Calculated properties

Within r²SCAN on r²SCAN+rVV10 geometries, 2H-phase WS2 (P63/mmc) with 2% Nb-for-W substitution (dopant concentration 3.7×10²⁰ cm⁻³) (layered bulk, periodic dopants (q = 0), undoped r2SCAN+rVV10 cell, w/o SOC) (remark: not checked against measurements) is found to have a depth of the Fermi level below the VBM of 0.249 eV and an EC − EF of 1.373 eV.

HF2⁻-mediated Si–O bond scission in the SiO2 model cluster Si(OH)2F-OSiH3 in water (microsolvated by 3 extra waters, 1 mol/L etchant, associative route) was studied in ωB97M-V/C-PCM//B3LYP-D4 (remark: this method missed its lab check; the change with temperature is unreliable), where its log10(k_Eyring/s⁻¹) per bond at 80 °C with 1 mol/L etchant equals 5.5.

The etch step (*NH)(*O)2SiF + HF(g) + HF(g) → (*O)2SiF2···*NH2 + HF(g) (HF adding across the Si-N back bond, with a second HF as the proton's relay; NH in place of one of the site's O neighbours) on hydroxylated α-cristobalite SiO2(101) with 4.9 single silanols per nm² (periodic surface cell, 1.63 nm² in area) was studied in RPBE//r²SCAN+rVV10 (remark: not checked against measurements), where its total binding energy of the two co-adsorbed molecules before reaction (negative if bound) equals -0.57 eV, its ΔE_rxn (separated reactants → separated products) equals 0.27 eV, its ΔE (separated reactants → separated products, best site) equals 0.01 eV and its energy change from the separated reactants to the products as adsorbed, desorption not included equals -0.22 eV.

An O atom (bonded to 4 Ga; 2.88 Å from the defect) at an O vacancy holding two H (charge +2; as one H on metal and a hydroxyl; the missing O was bonded to 3 Ga; nearest metals Ga at 1.8 Å, Ga at 1.9 Å, Ga at 2.4 Å, Ga at 3.1 Å and Ga at 3.5 Å) in a-Ga2O3 was studied in HSE06 on r²SCAN geometries (remark: such values missed their lab check; a learned potential made the glass), where its C_Q(¹⁷O) equals -1.91 MHz.

Within HSE06 on r²SCAN geometries, an O atom (bonded to 1 In, 1 Ga and 2 Zn at 1.94 to 2.20 Å) in a-InGaZnO4 (cooling rate 3 K/ps) (quenched sample no. 2, free of defects) (remark: such values missed their lab check; a learned potential made the glass) is found to have a C_Q(¹⁷O) of -1.87 MHz.

Within r2SCAN meta-GGA, Ir7Sc4Si6 (Im-3m, #229) is found to have an a-axis lattice constant of 8.024 Å.

Within r²SCAN-D4/SMD//B3LYP-D4 with no outer waters, the aqueous conversion of [Ca(HO2)(OH)(H2O)5] (distorted pentagonal bipyramidal, singlet, ligand bound by 1 OH, protonated at coordinated O) to [Ca(HO2)(OH)(H2O)4] (pentagonal bipyramidal, singlet, ligand bound by 1 O and 1 OH, protonated at coordinated O) (balanced by liquid water; ligand, in any protonation state: peroxide) (remark: not checked against measurements) is found to have a change in standard Gibbs free energy at 25 °C of 1.0 kJ mol⁻¹.

The reaction RuCp2 → C10H9Ru* + H* (by C-H scission; RuCp2 = bis(cyclopentadienyl)ruthenium) at a full inhibitor layer of butanethiol (bound by BuSH → C4H9S* + ½ H2; 6.1 per nm²), less one molecule per cell, on bare Cu(111) (1.48 nm² cell, gas at 10 Pa) was studied in transition-state theory on r²SCAN+rVV10 (remark: not checked against measurements; with estimated vibrations), where its Arrhenius activation energy of the surface reaction starting from the adsorbed state at 250 °C equals 2.10 eV, its log10 of the first-order pre-exponential factor for reaction of the adsorbed species in s⁻¹ at 250 °C equals 12.7, its log10 of the rate constant from the adsorbed state in s⁻¹ at 250 °C equals -7.5, its base-10 logarithm of the reverse rate coefficient in s⁻¹ at 250 °C equals 7.6 and its decadic logarithm of the reaction probability per incident molecule at 250 °C equals -20.1.

Within r²SCAN on HSE06 geometries, the Mg_Si defect in β-Si3N4 (charge 0, spin 1, about Cs symmetry, nucleus: Mg with 4 N at 1.91 to 2.02 Å, part of the defect, 1.98 Å from the atom with the most spin) is found to have a Voronoi spin population of the atom of -0.004 electrons.

Within r2SCAN meta-GGA, antipolar orthorhombic (Pbca) HfO2 with Zr on 75% of the cation sites, with the dopants filling adjacent cation planes in turn, normal to the polar phase's c axis (stress-free, Zr24Hf8O64 cell) is found to have a smallest pseudocubic lattice constant of 5.035 Å, an intermediate-length cell edge in the pseudocubic setting of 5.089 Å and a longest pseudocubic lattice constant of 5.259 Å.

Within RPBE//rev-vdW-DF2, BH2Cl(ads) → BH2(ads) + Cl(ads) on the W(110) surface is found to have a forward activation barrier from the adsorbed reactant of 0.19 eV and an energy of the activated complex relative to the reactant in the gas phase of -1.94 eV.

Within DFT (PBEsol), Rh2Si (Pnma, #62) is found to have an a-axis lattice constant of 5.3588 Å, a b lattice parameter of 3.9233 Å and a c of 7.3951 Å. Experimentally, it has a = 5.41, b = 3.93, c = 7.38 Å (X-ray diffraction, on the paper's own axes).